First-principles data

DFT (PBE) gives the (1 0 0) Rb2S3 surface [Cmc21] (t_film = 15.1 Å) an average nearest-neighbour interatomic distance of 2.580 Å, a slab thickness between the outermost nuclei of 14.45 Å and a min. internuclear distance of 2.080 Å.
PW91 gives the (0001) Nb2Ru9Ta surface [P-3m1] (t_film = 20.0 Å) (remark: doubtful: it includes the strain energy of another functional's geometry) a surface energy σ of 2.32 J m⁻².
HSE06 hybrid DFT predicts that Zr2SSe3 [P3m1] has a calculated largest energy gap near the Fermi level of 0.944 eV and a calculated occupied-unoccupied gap of 0.944 eV.
DFT (PBE) gives Al3AsBi2Ga3Sb3 [Cm] an average bond length from Bi to its 4 closest atoms of 2.766 Å and an average bond length from As to its 4 closest atoms of 2.524 Å.
MACE-MPA-0 (machine-learned potential) gives AlInP2 [P3m1] an average volume per atom of 23.5 Å3/atom.
HSE06 hybrid DFT predicts that neutral interstitial oxygen (O_{i}) in Ba2MnO3 [C2/c] (24-atom simulation cell) (remark: not the ground state) has a calculated largest energy gap near the Fermi level of 2.067 eV, a calculated occupied-unoccupied gap of 2.067 eV, a cell spin magnetic moment of 18 μ_B and a maximum spin magnetic moment on a single atom of 3.904 μ_B.
SevenNet-l3i5 (machine-learned potential) gives Al8As7P [P3m1] a K0 of 68 GPa.
MACE-MPA-0 (machine-learned potential) predicts that a tellurium-for-arsenic substitution (Te_{As}) (site 1 of 4) in As4In5P [Cm] (1 out of 12) has a ΔE_sub of 0.22 eV.
rev-vdW-DF2 gives CV2 [P-3m1] a density of states within about 0.4 eV of the Fermi energy of 0.626 states/eV per atom.
DFT (PBE) predicts that a molybdenum-for-hafnium substitution (Mo_{Hf}) (site 2 of 2) in C4Hf3Zr [R-3m] (1 out of 12) has a ΔE_sub of 2.03 eV.
DFT (PBE) gives body-centered cubic Mo a density of states within about 0.4 eV of the Fermi energy of 0.679 states/eV per atom.
HSE06@PBE gives a free-standing 2D crystal of orthorhombic GeS [Pnma] (3-layer stack) a calculated lowest direct bandgap of 1.989 eV. Experiment gives bulk GeS (Pnma) a smallest direct gap of 1.6 eV (single crystal, room-temperature absorption).
PET-OMat-S (machine-learned potential) predicts that SSe3Tl4 [Fmm2] has a maximum phonon frequency at Γ (simulation cell) of 246.3 1/cm and a mixing energy relative to TlSe and TlS in the I4/mcm structure of 2.310 meV per atom.
DFT (PBEsol) predicts that Co2SnV [Fm-3m] has a density of states within about 0.4 eV of the Fermi energy of 1.076 states/eV per atom, a spin polarization ratio near the Fermi energy of 26.58 % and a maximum spin magnetic moment on a single atom of 1.041 μ_B.
HSE06@PBE predicts that Cl2Zn [R-3m] has a calculated band-gap energy of 5.65 eV.
LAK predicts that the (1 0 0) N2NbTa surface [Imm2] (t_film = 10.1 Å) has a workfunction of 4.78 eV.